Simulation summary

With r2SCAN+rVV10, we obtain for Ta7S12 [C2/m, monoclinic] a formation energy of -1.24 eV per atom.

With HSE06, we obtain for InAsSe [Pnma, orthorhombic] a formation energy of -0.39 eV per atom.

With r2SCAN, we obtain for HoSc4Mg5 [P4/mmm] a formation energy of -0.05 eV per atom.

With LDA, we obtain for CuAu-type LiBi a formation energy of -0.43 eV per atom.

With HSE06, we obtain for LiCuO [I4/mmm, tetragonal] a formation energy of -1.26 eV per atom. In experiments on it, the formation enthalpy is -391.1 kJ/mol (powder, 298 K, HCl solution calorimetry at room temperature).

With r2SCAN, we obtain for ordered HgSn0.5Si0.5P2 [I-4, tetragonal] a formation energy of -0.06 eV per atom.

Calculations on orthorhombic perovskite CaHfO3 with r2SCAN yield a formation energy of -3.65 eV per atom. As measured, CaHfO3 (Pnma) has a formation enthalpy of -433 kcal/mol (298 K).

With r2SCAN+rVV10, we obtain for La2O2(CO3) [Ama2, orthorhombic] a formation energy of -3.07 eV per atom.

With r2SCAN, we obtain for Cd3MnTe4 [Pmm2, orthorhombic] a formation energy of -0.57 eV per atom.

With r2SCAN, we obtain for CuAu-ordered CuInS2 [P-4m2, tetragonal] a formation energy of -0.64 eV per atom. Experimentally, CuInS2 (I-42d) has a formation enthalpy of -221.7 kJ/mol, or -0.5744 eV/atom.

Calculations on Ir2B [P63/mmc, hexagonal] with rev-vdW-DF2 yield a formation energy of -0.13 eV per atom.

With r2SCAN, we obtain for Lu3Sb2Se [P-3m1] a formation energy of -1.41 eV per atom.

With r2SCAN+rVV10, we obtain for Mg3TeO6 [R-3] a formation energy of -2.42 eV per atom.

With r2SCAN+U, we obtain for BaCo2(AsO4)2 [P-3, trigonal] a formation energy of -1.81 eV per atom.

Calculations on MoTeSe [P-3m1, trigonal] with r2SCAN+D4 yield a formation energy of -0.51 eV per atom.

Calculations on AlNb3N4 [Pm-3m] with r2SCAN yield a formation energy of -0.95 eV per atom.

Calculations on CoGa4Al [I4/mcm] with r2SCAN yield a formation energy of -0.14 eV per atom.

With r2SCAN+U, we obtain for sarcopside-type Ni3(PO4)2 a formation energy of -2.00 eV per atom.

Calculations on Ce5Si3 [I4/mcm, tetragonal] with r2SCAN yield a formation energy of -0.63 eV per atom.

With revTPSS, we obtain for purple gold (AuAl2) a formation energy of -0.34 eV per atom. In experiments on it, the formation enthalpy is -30.2 kcal/mol (298 K).

Calculations on BiCu3Se4 [Cm] with HSE06 yield a formation energy of -0.25 eV per atom.

With r2SCAN+U, we obtain for CaNiAs2O7 [P-1, triclinic] a formation energy of -1.83 eV per atom.

Calculations on Fe5B2 [Cmmm, orthorhombic] with r2SCAN yield a formation energy of -0.19 eV per atom.

With r2SCAN+rVV10, we obtain for MgCd4Te5 [I-4m2] a formation energy of -0.62 eV per atom.